Simulation summary

Q: What does optB86b-vdW give for In₂Se (P3̄m1)?
A: The calculated band-gap energy is 0.00 eV.

Task: estimate the WC result for YAlGe (Cmcm).
Answer: calculated band-gap energy 0.00 eV

Q: What does MS-B86bl give for Lu2BiSbO6 (R3) (-0.5% biaxial strain in the (0001) plane)?
A: The strain energy per atom is 0.568 meV/atom and the mean in-plane normal stress in the tension-positive convention is -0.579 GPa.

Q: What does PET-OMat-S (machine-learned potential) give for HfZrCoNi (Amm2)?
A: The bulk modulus is 148 GPa.

Task: estimate the HSE06 result for Pt2Si (P-62m).
Answer: formation energy from the elements -0.81 eV per atom
In the lab, Pt2Si (I4/mmm) shows a formation enthalpy of -213 kJ/mol (298 K).

Q: What does HSE06 give for Ga7PAs6 (R3m)?
A: The calculated minimum direct band gap is 1.514 eV.

Task: estimate the r2SCAN+D3(BJ) result for ScAs₃S₆ (R3m).
Answer: calculated band-gap energy 1.05 eV

Task: estimate the LDA result for pseudobrookite-type MgTi₂O₅.
Answer: formation energy from the elements -3.29 eV per atom
In the lab, MgTi2O5 (Cmcm) shows a formation enthalpy of -2509 kJ/mol (298 K, NIST-JANAF thermochemical tables).

Task: estimate the r2SCAN result for Cu₂ZnSnS₂Se₂ (C2).
Answer: mean bond length between the Zn site and its 4 nearest neighbours 2.411 Å

Q: What does MACE-MPA-0 (machine-learned potential) give for Pd6Ge2S (P-62m) (remark: doubtful: it relaxed to a cell whose proportions differ from the given one's by over 8%)?
A: The bulk modulus is 133 GPa.

Task: estimate the LAK result for K₂ZrWO₆ (Fm3̄m).
Answer: calculated minimum direct band gap 2.364 eV

Q: What does HSE06 give for MnIrPtAu (Pmmm) (remark: not the ground state)?
A: The formation energy from the elements is -0.18 eV per atom.

Task: estimate the MACE-MPA-0 (machine-learned potential) result for Y2ScInN4 (Pmmm) (at 2.5 GPa).
Answer: volume per atom 13.4 A^3/atom

Task: estimate the r2SCAN result for xenotime-type GdAsO₄.
Answer: volume per atom 13.6 A^3/atom

Q: What does r2SCAN give for ordered ZnGe₀.₅Si₀.₅SbAs (C2)?
A: The volume per atom is 24.9 A^3/atom.

Q: What does HSE06 give for LaAuGaAl₂ (Imm2)?
A: The DOS within ~0.2 eV of EF is 0.217 states/eV per atom.